DFT results

SCAN gives the (110) surface of zinc-blende GaP [F-43m] (5.8 Å film) (remark: doubtful: it includes the strain energy of another functional's geometry) a γ_surf of 0.97 J/m². In the lab, the (110) surface of GaP (F-43m) shows a surface energy of 0.94 J/m² ((110) face, fracture energy, fracture experiments). RPBE gives SnGeSi₂₂ [#1] an atomic volume of 21.5 Å³ per atom. PBE+D3(BJ) predicts that the In₅As₃Sb₂(11-20) surface [#160] (thickness t = 4.4 Å) (remark: doubtful: it includes the strain energy of another functional's geometry) has a γ_surf of 0.48 J/m². DFT (PBE) gives neutral In on the Si site (In_Si) (8-fold site) in BaIn₄Si₃ [#123] (32-atom supercell) a density of states N(E) averaged over approximately E_F ± 0.4 eV of 0.473 states/eV per atom. DFT (PBE) predicts that neutral Se on the Mo site (Se_Mo) in WMoS₂Se₂ [#156] (24-atom supercell at -1.5% equibiaxial strain parallel to (0001), pure elements as reservoirs) (remark: doubtful: it includes the strain energy of another functional's geometry) has an E_form of 6.25 eV. DFT (PBEsol) gives BaSrSbVO₆ [#216] a largest on-site spin moment of 1.465 μ_B. PBEsol+U gives HfTiO₄ [#119] an atomic volume of 12.8 Å³ per atom. r2SCAN meta-GGA gives Sn₂Si₃Ge₅ [#5] a ΔH_f of 0.04 eV atom⁻¹. HSE06 hybrid DFT predicts that Bi₂BrI₅ [#8] has a calculated E_gap of 2.86 eV. GFN1-xTB (tight binding) predicts that Ge substituting for Sn in SnSi4C5 [R3m] (1 in 4) has a calculated largest gap near E_F of 2.066 eV and a calculated HOMO-LUMO energy gap ΔE_HL of 2.066 eV. DFT (PBE) gives FePt₂Hg [#123] a polycrystalline longitudinal elastic wave velocity v_l of 3.589 km s⁻¹, a transverse elastic wave velocity in the polycrystal of 1.584 km s⁻¹ and a Debye temperature from elastic constants of 210.8 K. DFT (PBE) gives NbNiAl₂ [#119] (remark: doubtful: it includes the strain energy of another functional's geometry) a ΔH_f of -0.27 eV atom⁻¹. DFT (PBEsol) predicts that the BiP(11-20) surface [#160] (thickness t = 6.1 Å) has an avg. NN distance r_NN of 2.585 angstrom, a height difference between the highest and lowest nuclei in the film of 3.833 angstrom and a shortest nearest-neighbor distance of 2.476 angstrom. r2SCAN meta-GGA predicts that Ge₆SnSi [#6] has an atomic volume of 23.8 Å³ per atom. DFT-LDA gives LaYSc2O6 [Pmn21] an effective mass of electrons of 1.89 m_0. PBE+D3(BJ) gives the neutral Se self-interstitial (Seᵢ) in 2H-WSe₂ (24-atom supercell at +2.4% (0001) epitaxial strain) (remark: doubtful: the moment doesn't fit the electron count, so bands are partly filled on this k-mesh) a total spin magnetic moment of the cell of 0.798 μ_B and a largest on-site spin moment of 0.248 μ_B. r2SCAN+rVV10 predicts that a 2D slab of SnCuO₂ [#8] (2-layer) has a WF of 4.78 eV. DFT-LDA predicts that In₄Ga₄As₃P₅ [#38] has a harmonic mean of the directional hole effective masses of 0.084 m_0. r2SCAN meta-GGA gives the (010) surface of WMo2AlN4 [Cm] (4.6 Å film) (remark: doubtful: it includes the strain energy of another functional's geometry) a γ_surf of 1.39 J/m². r2SCAN meta-GGA predicts that Ag on the Si site (Ag_Si) (site 1 of 2) in GeSi₃O₈ [#65] (1 of 6 replaced) (remark: doubtful) has a total spin magnetic moment of the cell of 0.500 μ_B and a largest on-site spin moment of 0.199 μ_B. rev-vdW-DF2 predicts that Fe substituting for Mo (next to 6 Se) in MoSeTe [P-6m2] (1 in 8) has an a-axis length of 3.431 angstrom, a c of 13.36 angstrom, a ⟨d_NN⟩ (dopant site, 6-fold coordination) of 2.482 angstrom and a lattice volume change on a per-atom basis of -0.479 %. HSEsol gives neutral H in an interstitial position (Hᵢ) in cubic K₂SiF₆ [#225] (36-atom supercell) a calculated largest gap near E_F of 5.624 eV, a calculated HOMO-LUMO energy gap ΔE_HL of 5.624 eV, a total spin magnetic moment of the cell of 1 μ_B and a largest on-site spin moment of 0.756 μ_B. Experiment gives undoped K2SiF6 (Fm-3m) an optical gap of 9.6 eV (powder, 7.3 K, exciton peak in synchrotron VUV luminescence excitation spectrum). GFN1-xTB (tight binding) gives Hf on the Ti site (Hf_Ti) (site 2 of 2) in LiTi₃S₆ [#164] (1 of 9 replaced) (remark: doubtful: it relaxed to a cell whose proportions differ from the given one's by over 8%) a density of states N(E) averaged over approximately E_F ± 0.4 eV of 0.811 states/eV per atom. r2SCAN meta-GGA predicts that ZrMn₄Al₈ [#139] has a ΔH_f of -0.26 eV atom⁻¹. HSE06@PBE gives YAlO₃ [#167] a calculated E_gap of 6.97 eV. DFT (PBE) gives neutral Ag on the Ti site (Ag_Ti) in Ti₂Ag [#139] (supercell size: 27 atoms, chemical potential limit: Ag-rich) an E_form of 0.62 eV. DFT (PBE) gives rutile-type IrO₂ a density of states N(E) averaged over approximately E_F ± 0.2 eV of 0.478 states/eV per atom. PET-OMat-S (machine-learned potential) predicts that the InAl₂As₃(11-20) surface [#156] (thickness t = 6.2 Å) has a γ_surf of 0.61 J/m². DFT (PBEsol) predicts that the L10 PdAu(110) surface [#123] (thickness t = 6.0 Å) has a γ_surf of 1.63 J/m². DFT (PBE) predicts that Bi on the Sr site (Bi_Sr) in SrGaGeH [#156] (1 of 9 replaced) has a calculated HOMO-LUMO energy gap ΔE_HL of 0.000 eV. DFT (PBEsol) predicts that Al5InAs4Sb2 [C222] has a mass per unit volume of 4.256 g cm⁻³, an avg. NN distance r_NN of 2.521 angstrom, an a-axis length of 5.909 angstrom, a cell parameter along the b axis of 17.72 angstrom, a c of 5.909 angstrom and an average distance d_avg from In to the 4 nearest atoms of 2.635 angstrom. PBE+D3(BJ) predicts that Cs₄Sn₃PbCl₁₂ [#229] has an effective mass of electrons of 0.18 m_0.